{"compound": "Cu4SiGeS6", "space_group": "#1", "method": "PET-OMat-S (machine-learned potential)", "atomic volume [Å³ per atom]": 18.3}
{"compound": "B3 BeSe", "system": "ε_biax = -1% in the (111) plane", "method": "DFT (PBEsol)", "atomic volume [Å³ per atom]": 16.7}
{"compound": "CBrN", "space_group": "#129", "system": "at 1.5 GPa", "measured": "CBrN (Pmmn) at ambient pressure: highest zone-centre phonon 2190 cm⁻¹ (polycrystal, 78 K, Raman)", "method": "HSE06+D3", "remark": "without LO-TO splitting", "ω_max(Γ) [cm-1]": 2334}
{"compound": "LaIrPtSi2", "space_group": "P4/nmm", "method": "DFT (r2SCAN)", "bulk modulus B_0 [GPa]": 166}
{"compound": "InCu2SnBi intermetallic", "space_group": "#12", "method": "DFT (PBEsol)", "remark": "without LO-TO splitting", "ω_max(Γ) [cm-1]": 199}
{"compound": "LaAsO4", "space_group": "#141", "system": "keeping the LaVO4 lattice", "method": "hybrid DFT (HSE06)", "bulk modulus B_0 [GPa]": 105}
{"compound": "ordered Y2S0.5Te2.5", "space_group": "#12", "method": "HISS", "remark": "doubtful", "calculated bandgap [eV]": 0.47}
{"compound": "hexagonal Ge2Sb2Te5", "system": "shear strain of +4.5% between the [1-100] and [0001] directions", "method": "BEEF-vdW", "total energy per atom referenced to zero strain [meV per atom]": 2.003, "shear component of the stress tensor [GPa]": 0.296}